HSE06 hybrid DFT run on orthorhombic Hg1 Sb1 Te3 Tl1 [Cmc2₁, orthorhombic] finished: calculated band gap = 0.7 eV
r2SCAN meta-GGA run on orthorhombic B1 La2 Pt8 [Amm2, orthorhombic] finished: calculated density = 15.55 g/cm3, energy above the lowest-energy combination of other phases = -13 meV atom⁻¹, cohesive energy = 6.32 eV/atom, density of states at the Fermi energy = 0.31 per eV per atom
r2SCAN meta-GGA run on trigonal Au2 In2 Mg1 [P3̄m1, trigonal] finished: calculated density = 10.14 g/cm3, energy above the lowest-energy combination of other phases = 55 meV atom⁻¹, cohesive energy = 3.04 eV/atom, density of states at the Fermi energy = 0.27 per eV per atom
r2SCAN meta-GGA run on monoclinic Ba2 Li2 Tl1 [C2/c, monoclinic] finished: formation enthalpy = -0.2 eV/atom
AFQMC on cohesion (with the RPA's size correction) run on Mg2SnSiP4 [I-4] finished: AFQMC cohesive energy = 3.643 eV/atom, relative correlation contribution to the cohesive energy = 44 %
r2SCAN meta-GGA run on monoclinic As2 Ba1 [Pc, monoclinic] finished: average volume per atom = 30 A^3/atom; vs experiment: volume 28.99 Å³/atom (diffraction)
r2SCAN meta-GGA run on orthorhombic In1 Ni2 Sc6 [Immm, orthorhombic] finished: formation enthalpy = -0.4 eV/atom
r2SCAN meta-GGA run on (011̄2)-oriented rhombohedral Mg3 Tl1 Y4 surface [R3̄m, rhombohedral] finished: γ_surf = 1.1 J m-2
r²SCAN+rVV10 run on monoclinic As3 K5 Sn1 [P2₁/c, monoclinic] finished: magnetization M = 0.0 μ_B/atom
the RPA on the volume (on r²SCAN's orbitals) run on tetragonal Cu1 Rb1 Te1 [P4/nmm, tetragonal] finished: equilibrium volume V0 within the random phase approximation (RPA) = 28.71 A^3/atom
r²SCAN+rVV10 run on (BrOF2)(AsF6) [Pna21] finished: bulk modulus B = 16 GPa
HSE06 hybrid DFT run on rhombohedral Al3 Cs2 F12 Na1 [R3̄m, rhombohedral] finished: calculated min. direct gap = 9.48 eV, calculated SOC-corrected band gap = 9.45 eV
r²SCAN+rVV10 run on trigonal Ca1 N2 Zn2 [P3̄m1, trigonal] finished: shear modulus of elasticity = 93 GPa, elastic modulus = 227 GPa
r²SCAN+DMFT at 600 K with a fixed double counting, paramagnetic run on monoclinic Mn3 P4 V1 [Pm, monoclinic] finished: DMFT spectral gap in the paramagnetic state = 0.0 eV, maximum root-mean-square z component of the instantaneous local moment in DMFT = 2.22 μ_B, DMFT local moment m_loc on long timescales = 1.23 μ_B
r2SCAN meta-GGA run on orthorhombic Al2 H6 O7 Rb2 [Aea2, orthorhombic] finished: average volume per atom = 12 A^3/atom
r2SCAN meta-GGA run on rhombohedral Bi1 Mg3 Rh3 [R3̄m, rhombohedral] finished: calculated band gap = 0.0 eV
HSE06 fit to orders run on monoclinic Ni2 O9 V4 [Cc, monoclinic], transition: Curie finished: paramagnetic Curie temperature θp by energy-mapping analysis with HSE06 = -99 K
r²SCAN+rVV10 run on tetragonal As5 Ge1 La8 [I4̄, tetragonal] finished: calculated density = 6.65 g/cm3, energy above the lowest-energy combination of other phases = 19 meV atom⁻¹, cohesive energy = 5.25 eV/atom, density of states at the Fermi energy = 1.04 per eV per atom
HSE06 with spin-orbit coupling run on trigonal As2 Rb2 Se6 Sn1 [P3̄, trigonal] finished: calculated band gap = 1.2 eV
r2SCAN meta-GGA run on monoclinic Cr2 Na1 S4 [P2/m, monoclinic] finished: bulk modulus B = 45 GPa
AFQMC on cohesion (with the RPA's size correction) run on rhombohedral AlF₃ finished: AFQMC cohesive energy = 5.43 eV/atom, relative correlation contribution to the cohesive energy = 23.5 %; vs experiment: cohesive energy 2067.5 kJ/mol (298 K, enthalpy of atomisation at 298.15 K)
r²SCAN+rVV10 run on tetragonal Ag1 In3 Sb2 Te2 [P4̄m2, tetragonal] finished: bulk modulus B = 45 GPa
r²SCAN+rVV10 run on orthorhombic Mo1 Rb2 S4 [Pnma, orthorhombic] finished: magnetization M = 0.0 μ_B/atom
r²SCAN+U run on monoclinic Mn3 O8 P2 [P2₁/c, monoclinic] finished: formation enthalpy = -2.4 eV/atom; vs experiment: Mn3 O8 P2 (phase not stated): formation enthalpy -3116.7 kJ/mol (298 K, crystalline)